HgPd2Sc (Fm-3m) was studied in DFT (LDA), where its volume equals 17 Å³ per atom.
Within DFT-r2SCAN, CsCl-type MgTl is found to have a volume of 24 Å³ per atom. As measured, MgTl (Pm-3m) has a volume of 23.88 Å³/atom (diffraction).
filled skutterudite Co4NaSb12 was studied in PET-OMat-S (machine-learned potential), where its volume equals 23 Å³ per atom.
Within DFT-PBE, hexagonal SZn is found to have a volume of 20 Å³ per atom. Experimentally, it has a volume of 19.81 Å³/atom (diffraction).
Within rev-vdW-DF2, ZnGeO2 (C2/m) (at 4.5 GPa) is found to have a volume of 11 Å³ per atom.
B3In2N4P (R3m) was studied in r2SCAN+rVV10, where its volume equals 10 Å³ per atom.
Within DFT-PBE, O8OsSb2Ta (I-4) is found to have a volume of 13 Å³ per atom.
NaO (Pm-3m) was studied in AM05, where its volume equals 11 Å³ per atom. When NaO (P-62m) is measured, the volume is 12.40 Å³/atom (diffraction).
Within rev-vdW-DF2, t-O2Zr (-0.5% (001) biaxial strain) (remark: doubtful: the cell isn't fully relaxed) is found to have a volume of 11 Å³ per atom. Experiment gives unstrained O2Zr (P42/nmc) a volume of 11.13 Å³/atom (diffraction).
AsNbPTa (Imm2) (-0.5% (100) biaxial strain) was studied in SevenNet-0 (machine-learned potential), where its volume equals 17 Å³ per atom.
Within DFT-PBE, HfO8Si2Zr (I-4m2) is found to have a volume of 11 Å³ per atom.
AlAs8Ga4In3 (R3m) was studied in MACE-MPA-0 (machine-learned potential), where its volume equals 26 Å³ per atom.
Ge2NiPd (Pmn21) (+0.5% uniaxial deformation along [100]) was studied in DFT-PBEsol, where its volume equals 15 Å³ per atom.
Within PET-OMAD-S (machine-learned potential), C2Ge2PbSi3 (Pm) (under 20 GPa pressure) is found to have a volume of 14 Å³ per atom.
Within DFT-PBE, Cd2CuMn (P4/mmm) is found to have a volume of 17 Å³ per atom.
MnSiN2 (Pna21) (-0.5% biaxial strain in the (010) plane) was studied in DFT-r2SCAN, where its volume equals 11 Å³ per atom. Experiment gives unstrained MnSiN2 (Pna21) a volume of 10.89 Å³/atom (diffraction).
Within DFT-PBEsol, Mg2O6TiZr (I4mm) is found to have a volume of 13 Å³ per atom.
Within PET-OMAD-S (machine-learned potential), LuAsO4 (I41/amd) is found to have a volume of 13 Å³ per atom. Experimentally, LuAsO4 (I41/amd) has a volume of 12.53 Å³/atom (diffraction).
MgTiO3 (Pm-3m) was studied in SCAN, where its volume equals 11 Å³ per atom. When MgTiO3 (R-3) is measured, the volume is 10.25 Å³/atom (diffraction).
Within DFT-PBE, GaN4Sc2Y (R3m) (R3m site ordering, fraction of unlike pairs = 20%) is found to have a volume of 12 Å³ per atom.
Al3As5Sb2 (R3m) was studied in DFT-PBE, where its volume equals 28 Å³ per atom.
GeHf3O8 (P2/m) (under 3 GPa pressure) was studied in DFT-PBE, where its volume equals 12 Å³ per atom.
Within DFT-PBEsol, AlAsGa2P2 (I-4m2) is found to have a volume of 21 Å³ per atom.
Within rigid-ion Morse (force field), rutile O2Sn (-2% (110) biaxial strain) is found to have a volume of 12 Å³ per atom. Measurements on unstrained O2Sn (P42/mnm) find a volume of 11.91 Å³/atom (diffraction).